PBE+D3(BJ) gives Mo2SbTe3 (space group P3m1) a density of 8.708 g/cm³, a mean distance to the nearest neighbour of 2.815 Å, a lattice constant a of 3.357 Å, a lattice constant c of 27.22 Å and a mean distance from the Mo site to its first shell of neighbours of 2.750 Å. PET-OMat-S (machine-learned potential) gives NiFeBa2O6 (space group P4/mmm) a lowest optical phonon at the zone centre (negative if imaginary) of 95.54 cm⁻¹. PET-OMat-S (machine-learned potential) predicts that Zn8S5Se3 (space group P3m1) (uniaxial [1-100] strain of +2%) has an energy relative to the unstrained cell of 2.247 meV/atom and a uniaxial stress, positive in tension of 1.671 GPa. PBE+U predicts that layered MnLi2O3 ([010] axis strained by +1.6%, remaining dimensions unchanged) has a magnetic moment of 0.00 μB/atom. As measured, TaSe2 (P63/mmc) has a plasma energy of 0.746 eV (single crystal, along c, polarised reflectivity) and a plasma energy of 0.746 eV (along c, from the spectral weight below 2,000 cm⁻¹, by infrared reflectivity, on a single crystal). LDA predicts that 3R-TaSe2 has a density of states within about 0.2 eV of the Fermi level of 0.782 states/eV per atom, a mean Fermi velocity of 2.835 10⁵ m/s, a Drude plasma energy (mean over directions) of 2.990 eV, a Drude plasma energy (in the basal plane) of 3.457 eV, a Drude plasma energy (along c) of 1.712 eV and a resistivity times mean free path, ρλ (mean over directions) of 16.64 10⁻¹⁶ Ω m². PBE+D3 gives Ga2InN3 (space group I-4m2) (+2% (001) biaxial strain) a calculated band gap of 0.73 eV. PBE gives CoHfGe (space group Pnma) a magnetic moment of 0.00 μB/atom. PBE predicts that Mn2CuAuIn8 (space group P422) (+2% uniaxial strain along [110]) has a magnetic moment of 0.02 μB/atom. r²SCAN predicts that CoMnSb2As2 (space group Pm) (at 4 gigapascals) has a calculated band gap of 0.00 eV. r²SCAN gives Sn8AuPd (space group C222) a density of states within about 0.2 eV of the Fermi level of 0.343 states/eV per atom. PBEsol predicts that CrLaGe2 (space group Cmcm) has a longest distance from Cr to its first shell of neighbours of 2.480 Å. PBE predicts that Ti3HfSi4 (space group Pm) (uniaxial [010] strain of +2%) has a longest distance from Si to its first shell of neighbours of 2.840 Å and a mean transverse strain of -0.560 %. PBEsol gives WHfO5 (space group Pmm2) (+1% (001) biaxial strain) an energy relative to the unstrained cell of 3.701 meV/atom and a mean in-plane stress, positive in tension of 4.498 GPa. Experiment gives SiBr4 (P21/c) a = 10.285, b = 6.763, c = 10.377 Å (single crystal, 271 K, single-crystal X-ray diffraction, on the paper's own axes). Experiment gives SiBr4 (cubic, Pa-3) a density of 3.292 g/cm³ (194 K). r2SCAN+D3(BJ) predicts that beta-SiBr4 has a lattice constant a of 10.06 Å, a lattice constant b of 6.682 Å, a lattice constant c of 10.16 Å, a density of 3.458 g/cm³, a mean distance to the nearest neighbour of 2.194 Å and a β of the conventional cell of 102.2 °. PBEsol gives TiBiFe2O6 (space group R3) (-2.4% uniaxial strain along [0001], other dimensions held) a density of states within about 0.2 eV of the Fermi level of 0.759 states/eV per atom, a largest spin moment on one atom of 3.482 μB, an energy relative to the unstrained cell of 3.895 meV/atom and a uniaxial stress, positive in tension of -4.269 GPa. MACE-MPA-0 (machine-learned potential) predicts that MnPdPtCo (space group P4mm) (remark: doubtful: it relaxed to a cell whose proportions differ from the given one's by over 8%) has an elastic constant C44 of 92.07 GPa, a Poisson's ratio (Hill average) of 0.327, a longitudinal speed of sound in a polycrystal of 4.362 km/s, a transverse speed of sound in a polycrystal of 2.214 km/s and an elastic Debye temperature of 306.2 K. PBE+D3(BJ) gives W2SSe3 (space group C2/m) (+3% biaxial strain in the (100) plane) an energy relative to the unstrained cell of 24.67 meV/atom and a mean in-plane stress, positive in tension of 6.695 GPa. HSE06 gives Bi3Sr2K5 (space group I4/mmm) a calculated smallest direct gap of 0.466 eV. rVV10 gives SnTiCa2O6 (space group P4mm) a lowest optical phonon at the zone centre (negative if imaginary) of 23.31 cm⁻¹. PBEsol predicts that In2PSb (space group R3m) (+0.8% (11-20) biaxial strain) has a strain normal to the (11-20) plane of -0.593 %. PBE predicts that NiCo2Fe3 (space group P4/mmm) (-3% (001) biaxial strain) has a magnetic moment of 2.08 μB/atom. r²SCAN predicts that PdFe3 (space group P-6m2) has a density of states within about 0.2 eV of the Fermi level of 0.902 states/eV per atom, a mean Fermi velocity of 2.795 10⁵ m/s, a spin polarisation near the Fermi level of -71.25 % and a largest spin moment on one atom of 2.863 μB. non-SCC DFTB+LJ (tight binding) predicts that a sheet of MoS2 (in-plane strain: +1.2%, biaxial) has an energy relative to the unstrained cell of 5.849 meV/atom and a mean in-plane stress, positive in tension of 2.483 N/m. SevenNet-0 (machine-learned potential) predicts that In4PAsSb2 (space group R3m) (+2% biaxial strain in the (0001) plane, other dimensions held) has an energy relative to the unstrained cell of 6.570 meV/atom and a mean in-plane stress, positive in tension of 1.578 GPa.